Computed values

formula & symmetry & case & theory & cell volume per atom [A^3/atom] & lab value \\
\hline
RbN₂ & I4/mmm & +0.75% biaxial strain in the (100) plane & DFT (r2SCAN) & 21.5 & - \\
half-Heusler CoTiSb & - & -3% biaxial strain in the (111) plane & LAK & 16.7 & - \\
TiCaO₃ & Imma & - & rigid-ion Morse (force field) & 11.3 & TiCaO3 (Pnma): volume = 11.18 Å³/atom (diffraction) \\
Mo₂Si₅C₇ & R3m & at 2 GPa & GFN1-xTB (tight binding) & 11.9 & - \\
B2 RuTi & - & - & DFT (PBE) & 14.6 & volume = 14.47 Å³/atom (diffraction) \\
CuCo & P6̄m2 & +2% uniaxial strain along [11-20] & RPBE & 12.0 & - \\
Ge₃Si₅ & Amm2 & - & DFT (r2SCAN) & 21.1 & - \\
CuAsBr₂I₂ & P2/m & at 1.5 GPa & MACE-MPA-0+D3(BJ) (machine-learned potential) & 27.2 & - \\
Ni₃Co₄Mn & P4̄m2 & - & DFT (PBE) & 11.1 & - \\
PbSi₂Ge₃ & P3m1 & +0.75% biaxial strain in the (0001) plane & DFT (PBE) & 25.7 & - \\
cubic perovskite HfSrO₃ & - & +1.6% uniaxial strain along [110] & DFT (PBE) & 14.3 & - \\
NbTa₂VC₄ & Pmm2 & - & r2SCAN+rVV10 & 10.7 & - \\
W₃TaS₈ & Pmm2 & +2% biaxial strain in the (010) plane & GFN1-xTB (tight binding) & 17.4 & - \\
Sn₅GeSi₂ & Cm & - & PET-OMat-S (machine-learned potential) & 30.6 & - \\
AlInSc₂N₄ & Cm & - & PET-OMat-S (machine-learned potential) & 11.2 & - \\
In2GaAlN4 & P3m1 & P3m1 order with 30% unlike pairs & DFT (PBEsol) & 13.2 & - \\